{"formula": "TaNi5", "sg": "P-62m", "case": "uniaxial strain ε = -4.5% along [0001]", "xc": "EAM (force field)", "remark": "without LO-TO splitting", "highest zone-center phonon [cm⁻¹]": 340}
{"formula": "sylvanite (AuAgTe4)", "measured": "band gap 0 eV (metallic, no gap)", "xc": "DFT-r2SCAN", "calculated band gap [eV]": 0.00}
{"formula": "orthorhombic palladium monosilicide", "case": "under biaxial strain of -1.2% in the (100) plane", "measured": "unstrained PdSi (B31, Pnma): band gap 0 eV (a metal, no gap)", "xc": "DFT-HSE06", "calculated band gap [eV]": 0.00}
{"formula": "tin monophosphide", "sg": "I4mm", "measured": "a = 3.831, c = 5.963 Å (GeP type, tetragonal, high-pressure phase quenched to ambient, powder X-ray diffraction), density 5.68 g/cm³ (GeP type, tetragonal, high-pressure phase quenched to ambient, powder X-ray diffraction)", "xc": "DFT-r2SCAN", "lattice constant a [Å]": 3.835, "lattice constant c [Å]": 6.079, "density [g/cm³]": 5.560, "mean distance to the nearest neighbour [Å]": 2.608}